Simulation summary

GGA-PBEsol predicts that Ag2ZnBr2I2 in P1 has a conduction-band effective mass of 0.23 m_e. SCAN predicts that TaCoAgAl in F-43m (remark: doubtful: it includes the strain energy of another functional's geometry) has a formation energy of 0.0 eV atom⁻¹. GGA-PBEsol gives Cs4Au2PBi in Amm2 a formation energy of -0.4 eV atom⁻¹. GGA-PBEsol predicts that PbHfSiO5 in C2/c (+0.75% biaxial strain in the (100) plane) has a calculated minimum vertical band gap of 3.573 eV. LDA+U gives hexagonal triuranium octaoxide a largest local spin magnetic moment μ_spin of 0.602 μB. PET-OMat-S (machine-learned potential) predicts that Sr2Cu2MgO2Se2 in I4/mmm (at 16 GPa) has a mean atomic volume of 15 Å3/atom. r²SCAN predicts that Ti8CdCu3 in C2/m has a mean atomic volume of 16 Å3/atom. MS0 predicts that Co6Al in R-3 (at 6 GPa) has a mean density of states in a window of roughly ±0.2 eV centred on E_F of 0.766 states/eV per atom, a spin polarization P close to the Fermi level of -59.55 % and a largest local spin magnetic moment μ_spin of 1.805 μB. In the lab, Fe3Se4 (γ) shows a formation enthalpy of -212.1 kJ/mol (298.15 K, direct synthesis calorimetry). optPBE-vdW gives Fe3Se4 in Fd-3m (remark: not the ground state; doubtful) a formation energy of -0.2 eV atom⁻¹. rVV10 predicts that C4H9Cl2F3O3PTeSb in P21/c has a mean atomic volume of 13 Å3/atom. RS-DDH predicts that RbBrCl2 in R-3m has a calculated energy band gap of 5.0 eV. PBEsol+D3 predicts that KSbI4 in C2/m has a reciprocal of the direction-averaged inverse hole effective mass of 0.446 m_e, a Hill-averaged shear modulus G_H of 8.34 GPa, an isotropic Young's modulus in the Voigt–Reuss–Hill (VRH) scheme of 21.91 GPa and a Poisson's ratio (Hill) of 0.314. GGA-PBEsol gives Sr2Ca2AsBiO in I4mm (remark: doubtful) a reciprocal of the direction-averaged inverse hole effective mass of 0.258 m_e. GGA-PBEsol gives titanite-type CaGe2O5 in C2/c a conduction-band effective mass of 0.34 m_e. r²SCAN predicts that Ac2Y4O8IBr in I4/mmm (on the lattice of Ac2La4O8IBr) has a reciprocal of the direction-averaged inverse hole effective mass of 1.487 m_e. PET-OMat-S (machine-learned potential) predicts that VMo4Sn in Cmmm (at 1.5 GPa) has a mean atomic volume of 16 Å3/atom. MACE-MPA-0 (machine-learned potential) gives Hf4AuHgC2 in P-6m2 a single-crystal elastic constant C44 of 59.38 GPa, a Poisson's ratio (Hill) of 0.298, a polycrystalline P-wave velocity of 4.060 km/s, a polycrystalline transverse sound velocity of 2.176 km/s and an elastic-constant Debye temperature T_D of 282.1 K. SevenNet-l3i5 (machine-learned potential) predicts that Ca2ScIn9 in I4/mmm has a formation energy of -0.3 eV atom⁻¹. GW (G0W0@HSE06) gives In3Ga2As2Sb3 in C2 (on the lattice of In3Ga2P2Sb3) a calculated energy band gap of 0.9 eV. GGA-PBEsol predicts that B2 CoFe (remark: without LO-TO splitting) has a top zone-centre optical mode of 258 cm^-1. When BaCu2GeS4 (P3121) is measured, the band gap is 2.47 eV (powder). HSE06 predicts that BaCu2GeS4 in I222 has a calculated minimum vertical band gap of 1.872 eV and a reciprocal of the direction-averaged inverse hole effective mass of 0.594 m_e. B1WC predicts that GeBiTe3 in R-3 has a calculated minimum vertical band gap of 1.009 eV. When CaO (Fm-3m) at ambient pressure is measured, the volume is 13.97 Å³/atom (293 K, diffraction). GGA-PBEsol predicts that CsCl-type quicklime (at 4 GPa) has a mean atomic volume of 12 Å3/atom. PET-MAD-S 1.6 (machine-learned potential) gives Cd3SbBr3 in Pm-3m (-2.4% biaxial strain in the (111) plane) a mean atomic volume of 28 Å3/atom.